Calculated properties

Stillinger-Weber (force field) gives Cd2Hg4STe5 in P3m1 a lowest optical phonon frequency at Γ (imaginary shown as negative) of 20.64 cm-1. PET-MAD-S 1.6 (machine-learned potential) predicts that RbBrF in I4/mmm (on the lattice of RbIF) has a lowest optical phonon frequency at Γ (imaginary shown as negative) of 47.11 cm-1. r2SCAN predicts that AgNb$_5$ in Cmmm (under uniaxial strain of +1.5% in the [100] direction) has a lowest optical phonon frequency at Γ (imaginary shown as negative) of 93.92 cm-1. PET-OMAD-S (machine-learned potential) gives YGe$_2$ in I4/mmm a lowest optical phonon frequency at Γ (imaginary shown as negative) of 109.8 cm-1. PBEsol predicts that Heusler AlCo$_2$Nb (+1.5% [001]/[110] shear strain) has a lowest optical phonon frequency at Γ (imaginary shown as negative) of 207.7 cm-1. rVV10 predicts that GeBi$_2$Te$_4$ in R$\bar{3}$m (constrained to the SnBi$_2$Te$_4$ lattice) has a lowest optical phonon frequency at Γ (imaginary shown as negative) of -39.56 cm-1. HSE06 predicts that ZrHf$_2$N in Cmmm (under uniaxial strain of +2.4% in the [010] direction) has a lowest optical phonon frequency at Γ (imaginary shown as negative) of 101.9 cm-1. PBEsol predicts that AlCo$_2$La in R$\bar{3}$m (remark: doubtful: it relaxed to a cell whose proportions differ from the given one's by over 8%) has a lowest optical phonon frequency at Γ (imaginary shown as negative) of 84.07 cm-1. SevenNet-l3i5 (machine-learned potential) gives TiZrHf$_2$N$_4$ in Pmmm a lowest optical phonon frequency at Γ (imaginary shown as negative) of 100.6 cm-1. PET-OMat-S (machine-learned potential) gives Ga4SnSb2Te in I-42m (at 2 GPa) a lowest optical phonon frequency at Γ (imaginary shown as negative) of 41.96 cm-1. r2SCAN predicts that AgAl$_4$LaS$_8$ in R3m has a lowest optical phonon frequency at Γ (imaginary shown as negative) of 31.94 cm-1. PBEsol predicts that SrCa5O6 in C2/m (-1.5% biaxial strain in the (001) plane, other dimensions held) has a lowest optical phonon frequency at Γ (imaginary shown as negative) of 158.3 cm-1, a direction-averaged optical dielectric constant of 3.882 and a polarization-averaged long-wavelength refractive index of 1.970. SevenNet-l3i5 (machine-learned potential) predicts that Na2CuAs in Cmcm (-2% uniaxial strain along [001]) has a lowest optical phonon frequency at Γ (imaginary shown as negative) of 82.86 cm-1. r2SCAN gives TaGa$_2$AsO$_8$ in Cmmm ((010) in-plane biaxial strain of -2.4%) a lowest optical phonon frequency at Γ (imaginary shown as negative) of -93.05 cm-1, a direction-averaged optical dielectric constant of 4.361 and a polarization-averaged long-wavelength refractive index of 2.088. MACE-MPA-0 (machine-learned potential) gives PbSi$_7$C$_2$Ge$_6$ in Imm2 (under uniaxial strain of +1.6% in the [001] direction) a lowest optical phonon frequency at Γ (imaginary shown as negative) of 34.32 cm-1. r2SCAN gives Zn$_2$MgSe$_3$ in P6$_3$mc a lowest optical phonon frequency at Γ (imaginary shown as negative) of 27.52 cm-1, a directionally averaged lattice thermal conductivity κ$_L$ at 300 K of 12.08 W/(m K), a lattice thermal conductivity perpendicular to the c axis at 300 K of 13.47 W/(m K) and an orientation-averaged phonon thermal conductivity at 300 K for isotopically pure material of 12.80 W/(m K). In the lab, Zn2MgSe3 (alloy, P63mc) shows a thermal conductivity of 2.287 W/(m K) (295 K, photopyroelectric calorimetry). PET-OMat-S (machine-learned potential) predicts that chalcopyrite zinc germanium diarsenide in I$\bar{4}$2d ((110) in-plane biaxial strain of +2.4%) has a lowest optical phonon frequency at Γ (imaginary shown as negative) of 72.66 cm-1. HSE06 predicts that SnMg$_2$S$_3$O in Cm (+5.4% [001]/[010] shear strain) has a lowest optical phonon frequency at Γ (imaginary shown as negative) of 84.43 cm-1. r2SCAN gives Sn$_5$SiC$_2$ in R3m a lowest optical phonon frequency at Γ (imaginary shown as negative) of 24.24 cm-1. r²SCAN+D3(BJ) predicts that Bi$_2$SrO$_4$ in C2/m has a lowest optical phonon frequency at Γ (imaginary shown as negative) of 35.16 cm-1. PET-OMat-S (machine-learned potential) predicts that PbIrScMg in F$\bar{4}$3m has a lowest optical phonon frequency at Γ (imaginary shown as negative) of 92.68 cm-1. PET-OMAD-S (machine-learned potential) predicts that Ba$_3$S$_2$Te in P$\bar{3}$m1 has a lowest optical phonon frequency at Γ (imaginary shown as negative) of 59.25 cm-1, a directionally averaged lattice thermal conductivity κ$_L$ at 300 K of 2.374 W/(m K), a lattice thermal conductivity perpendicular to the c axis at 300 K of 2.319 W/(m K), a lattice thermal conductivity parallel to c (300 K) of 2.485 W/(m K) and an orientation-averaged phonon thermal conductivity at 300 K for isotopically pure material of 2.386 W/(m K). rVV10 gives GeSb$_2$Se$_4$ in R$\bar{3}$m (under uniaxial strain of -0.75% in the [0001] direction) a lowest optical phonon frequency at Γ (imaginary shown as negative) of -26.21 cm-1. HSE06 predicts that FeB-type hafnium monosilicide in Pnma (under 7.5 GPa) has a lowest optical phonon frequency at Γ (imaginary shown as negative) of 121.7 cm-1. PET-OMAD-S (machine-learned potential) gives Al$_2$CaAs$_2$ in R$\bar{3}$m a lowest optical phonon frequency at Γ (imaginary shown as negative) of 91.09 cm-1, a directionally averaged lattice thermal conductivity κ$_L$ at 300 K of 10.38 W/(m K), a lattice thermal conductivity perpendicular to the c axis at 300 K of 11.01 W/(m K), a lattice thermal conductivity parallel to c (300 K) of 9.098 W/(m K) and an orientation-averaged phonon thermal conductivity at 300 K for isotopically pure material of 10.41 W/(m K). r2SCAN gives MgCuP in P63mc a lowest optical phonon frequency at Γ (imaginary shown as negative) of 114.7 cm-1, a directionally averaged lattice thermal conductivity κ$_L$ at 300 K of 2.034 W/(m K), a lattice thermal conductivity perpendicular to the c axis at 300 K of 1.935 W/(m K), a lattice thermal conductivity parallel to c (300 K) of 2.233 W/(m K) and an orientation-averaged phonon thermal conductivity at 300 K for isotopically pure material of 2.043 W/(m K). Experimentally, MgCuP (Pnma) has a thermal conductivity of 2.5 W/(m K) (polycrystal, 340 K, less the electrons' part, total conductivity less Wiedemann-Franz part). PBEsol gives CsK2TlCl4 in P2/m (+0.8% biaxial strain in the (001) plane) a lowest optical phonon frequency at Γ (imaginary shown as negative) of 31.04 cm-1, a direction-averaged optical dielectric constant of 2.831 and a polarization-averaged long-wavelength refractive index of 1.683. MACE-MPA-0 (machine-learned potential) predicts that SrNi2Si2 in I4/mmm has a lowest optical phonon frequency at Γ (imaginary shown as negative) of 96.57 cm-1. MACE-MPA-0 (machine-learned potential) predicts that Ba$_3$OSe$_2$ in P$\bar{3}$m1 has a lowest optical phonon frequency at Γ (imaginary shown as negative) of 22.59 cm-1. r2SCAN predicts that Sr$_2$OPo in P4/nmm (+4.5% [001]/[110] shear strain) has a lowest optical phonon frequency at Γ (imaginary shown as negative) of 40.28 cm-1, a direction-averaged optical dielectric constant of 5.287 and a polarization-averaged long-wavelength refractive index of 2.299. r2SCAN gives Mg2SiO4 in Fd-3m (+3% biaxial strain in the (110) plane) a lowest optical phonon frequency at Γ (imaginary shown as negative) of 179.8 cm-1, a direction-averaged optical dielectric constant of 2.926 and a polarization-averaged long-wavelength refractive index of 1.711. When unstrained Mg2SiO4 (forsterite, Pnma) is measured, the refractive index is 1.63 (at 589 nm, single listed value). PET-OMat-S (machine-learned potential) gives NiCoMo$_2$Ti$_8$ in I4/mmm a lowest optical phonon frequency at Γ (imaginary shown as negative) of 18.00 cm-1.